Simulation summary

Crystal  Symmetry  Method  Remark  Speed of sound (longitudinal, polycrystalline) [km s⁻¹]  Isotropic aggregate V$_S$ [km s⁻¹]  Θ$_D$ (elastic) [K]  expt.
ordered CuI$_{0.25}$Cl$_{0.75}$  P$\bar{4}$3m  GGA-PBEsol  -  3.859  1.595  196.8  -
ordered Si$_{0.5}$Ge$_{2.5}$C  P$\bar{4}$2m  GFN1-xTB (tight binding)  -  5.756  3.105  393.0  -
ordered Sn$_{0.75}$Si$_{0.25}$C  P$\bar{4}$3m  PET-OMat-S (machine-learned potential)  -  6.727  4.055  544.8  -
Th$_4$O$_4$Se$_3$S  I4mm  GGA-PBEsol  -  4.828  2.640  332.6  -
B2 LaMg  Pm-3m  PET-MAD-S 1.6 (machine-learned potential)  -  3.584  1.951  205.0  -
ordered Sn$_{0.25}$Si$_{0.75}$C  P$\bar{4}$3m  MACE-MPA-0+D3(BJ) (machine-learned potential)  -  8.632  5.037  736.9  -
rock-salt BaS  Fm$\bar{3}$m  PET-OMat-S (machine-learned potential)  -  4.200  2.404  246.3  -
tetrataenite (FeNi)  -  GGA-PBEsol  -  6.253  3.421  514.5  FeNi (alloy, Fm-3m): Debye temperature 419 K (from elastic constants, from low-temperature single-crystal elastic constants)
Na3SbS4  I-43m  GGA-PBE  doubtful: the cell is unstable against strain in DFT  3.495  1.818  209.8  -
In$_2$AlGaS$_6$  R3  GGA-PBEsol  -  5.537  2.732  338.1  -
Ge$_4$SnSiN$_8$  R3m  GGA-PBEsol  -  8.368  5.038  764.6  -
Ti$_4$Pt$_4$Sn$_3$Pb  P$\bar{4}$3m  GGA-PBEsol  -  4.555  2.297  284.1  -
Ga$_2$Al$_3$P$_2$As$_3$  Imm2  GGA-PBEsol  -  5.915  3.361  398.3  -
ordered AlAs$_{0.75}$P$_{0.25}$  P$\bar{4}$3m  MACE-MPA-0+D3(BJ) (machine-learned potential)  -  6.463  3.306  393.2  -
Au  -  EAM (force field)  -  3.253  1.195  157.2  longitudinal speed of sound 3.291 km/s (298 K, quasi-isotropic), transverse speed of sound 1200 m/s, or 1.2 km/s (293 K, hard-drawn), Debye temperature 164 K (calorimetric, low temperature)
Si  -  DFT-LDA  -  8.802  5.259  643.0  longitudinal speed of sound 8429 m/s, or 8.429 km/s, transverse speed of sound 5.84 km/s (approximate, anisotropic), Debye temperature 645 K (single crystal, 280 K)